First-principles data

* MgSnS2 (#186): DFT (LDA) E_form -0.91 eV/atom
* LaPtSi3 (#107): rev-vdW-DF2 average volume per atom 18.6 Å3/atom
* Mn2AsPSe8 (P-1): rVV10 DOS near EF (about ±0.4 eV) 0.381 states/eV per atom, DOS spin polarization near EF 1.64 %, highest zone-center phonon frequency of the computed cell 302.8 cm^-1, largest on-site spin moment 2.701 Bohr magnetons, enthalpy of mixing ΔH_mix from the C2/m end members MnAsSe4 and MnPSe4 3.030 meV/atom
* YZr3N4 (#65): DFT-r2SCAN DOS near EF (about ±0.2 eV) 0.267 states/eV per atom
* ilmenite-type ZnSnO3 (#148): r²SCAN+rVV10 computed minimum vertical band gap 2.268 eV; vs measured: band gap = 3.7 eV (powder, optical absorption)
* Cs2N3I (#127): DFT-HSE06 average volume per atom 31.4 Å3/atom
* CsSbS2 (#166): DFT-PBEsol (remark: without LO-TO splitting) highest optical phonon frequency at Γ 251 cm^-1
* La5Cu (#123): AM05 computed energy gap 0.00 eV
* B5P4Sb (#44): LMBJ (remark: doubtful) average electron effective mass 0.32 m_e
* ordered AlSb0.6As0.4 (#8): MACE-MPA-0 (machine-learned potential) G_Hill 27.49 GPa, isotropic Young's modulus in the Voigt–Reuss–Hill (VRH) scheme 71.47 GPa, ν (Hill average) 0.300, Vickers hardness (empirical model) 4.151 GPa, longitudinal sound velocity vl (polycrystalline) 4.907 km s⁻¹, vt (polycrystal) 2.623 km s⁻¹
* Sr3PbSe4 (#123), +1% biaxial (001) strain at constant perpendicular cell length: DFT-PBEsol computed energy gap 1.24 eV
* TiSi3O8 (#12): DFT-r2SCAN bulk modulus B0 290 GPa
* SnGeBi2Te5 (#160), uniaxially strained by +1.6% along [1-100]: r²SCAN0 computed energy gap 0.83 eV
* ZrPdCu (#107): DFT-r2SCAN average volume per atom 16.3 Å3/atom
* ordered GaP0.125As0.875 (#160), cell parameters taken from In8PAs7: DFT-r2SCAN mean distance to the closest neighbouring atom 2.621 Å, avg. NN distance at the Ga site (4 neighbors) 2.634 Å
* Cu2ZnPbS2Se2 (#42): DFT-PBEsol E_form -0.34 eV/atom
* Sr2SeH2 (I4/mmm), on the lattice of Sr2TeH2: LMBJ computed minimum vertical band gap 3.306 eV
* La4S2TeSeH4 (#12), -0.75% (010) biaxial strain: DFT-r2SCAN (remark: without LO-TO splitting) highest optical phonon frequency at Γ 1078 cm^-1
* CuAgAl2Se2Te2 (#1): SG4 direction-averaged hole mass mh (harmonic mean) 0.265 m_e, highest zone-center phonon frequency of the computed cell 350.1 cm^-1
* Mg2TiO4 (#74): DFT-HSE06 calculated density 3.566 g/cm^3, mean distance to the closest neighbouring atom 1.896 Å, lattice parameter along the a axis 5.874 Å, cell parameter along the b axis 12.04 Å, c 8.453 Å, avg. NN distance at the Ti site (4 neighbors) 1.822 Å; vs measured: Mg2TiO4 (Fd-3m): density = 3.52 g/cm³ (293 K)
* BiP3 (#146): M05 computed energy gap 1.80 eV
* BaBi2ZrO6 (R-3), at 4.5 GPa: HSE06+BSE n(589 nm) with excitonic effects 2.393
* Cu3Ni3Sn2 (#69), -3% (100) biaxial strain: PET-OMat-S (machine-learned potential) (remark: without LO-TO splitting) highest optical phonon frequency at Γ 252 cm^-1
* CoPtSe4 (P2/m), +1.5% uniaxial strain along [010]: PBEsol+DMFT highest long-lived on-site d-electron moment in the paramagnetic (PM) phase 0.064 Bohr magnetons, largest instantaneous d-electron local moment 1.343 Bohr magnetons, quasiparticle mass enhancement 1.122